Simulation summary

DFT (PBE) predicts that Pb5S4Se (I4/mmm) (at 3 GPa) has a cell volume per atom of 26.3 Å^3/atom.
SevenNet-0 (machine-learned potential) predicts that NbS2F (Amm2) has a cell volume per atom of 25.2 Å^3/atom.
r2SCAN meta-GGA gives HfZr3S8 (P-4m2) a cell volume per atom of 20.7 Å^3/atom.
DFT (PBEsol) predicts that SnSe2O6 (Pa-3) has a cell volume per atom of 15.5 Å^3/atom.
rev-vdW-DF2 gives Ge2V2Te5 (P-3m1) a cell volume per atom of 25.8 Å^3/atom.
Experiment gives Pd3Sn (Pm-3m) a volume of 15.61 Å³/atom (diffraction). PET-OMAD-S (machine-learned potential) predicts that Pd3Sn (P-6m2) has a cell volume per atom of 16.6 Å^3/atom.
LAK predicts that barium iron tantalate (P4/mmm) has a cell volume per atom of 13.8 Å^3/atom.
PBE+D3(BJ) gives BaBiS2Br (I4mm) a cell volume per atom of 32.0 Å^3/atom.
When MnTe (P63/mmc) at ambient pressure is measured, the volume is 25.70 Å³/atom (300 K, diffraction). DFT (PBEsol) predicts that manganese telluride (I-4m2) (pressurized to 1.5 GPa) has a cell volume per atom of 28.3 Å^3/atom.
DFT (PBEsol) predicts that BaPbNb2O6 (P4mm) (+1% isotropic strain within the (001) plane) has a cell volume per atom of 13.6 Å^3/atom.
MACE-MPA-0 (machine-learned potential) gives AuSbS2 (C2/m) (pressurized to 2 GPa) a cell volume per atom of 20.5 Å^3/atom.
PET-OMAD-S+D3(BJ) (machine-learned potential) predicts that In4Al2B2Sb3As5 (P1) has a cell volume per atom of 23.9 Å^3/atom.
DFT (PBE) gives AgAu4Sb (P-6m2) a cell volume per atom of 19.4 Å^3/atom.
DFT (PBEsol) gives KCeHf2O6 (Amm2) (pressurized to 15 GPa) a cell volume per atom of 12.5 Å^3/atom.
MACE-MPA-0 (machine-learned potential) gives Sn5C4Ge (R3m) a cell volume per atom of 18.4 Å^3/atom.
GFN1-xTB (tight binding) gives In4NPAs2 (R3m) a cell volume per atom of 24.5 Å^3/atom.
revPBE predicts that Cd4MnSe5 (R3m) (pressurized to 4 GPa) has a cell volume per atom of 27.8 Å^3/atom.
Experimentally, unstrained NbN (P-6m2) has a volume of 10.44 Å³/atom (diffraction). PET-MAD-S 1.6 (machine-learned potential) gives WC-type NbN (P-6m2) (+2% uniaxial strain along [0001]) a cell volume per atom of 11.1 Å^3/atom.
When TiTe (P63/mmc) is measured, the volume is 20.34 Å³/atom (diffraction). MACE-MPA-0 (machine-learned potential) predicts that NiAs-type titanium monotelluride has a cell volume per atom of 21.5 Å^3/atom.
GFN1-xTB (tight binding) predicts that Ge3C (R3m) (at 8 GPa) has a cell volume per atom of 17.3 Å^3/atom.
PET-OMat-S (machine-learned potential) predicts that BaPbSn2O6 (Amm2) (+0.8% isotropic strain within the (001) plane) has a cell volume per atom of 14.7 Å^3/atom.
DFT (PBEsol) gives CaAl2Si2-type BaCd2As2 (P-3m1) a cell volume per atom of 26.8 Å^3/atom.
r2SCAN meta-GGA predicts that NiSc2O4 (I4/mmm) has a cell volume per atom of 10.8 Å^3/atom.
r2SCAN meta-GGA gives ZnCdTe2 (P-4m2) (pressurized to 4.5 GPa) a cell volume per atom of 29.2 Å^3/atom.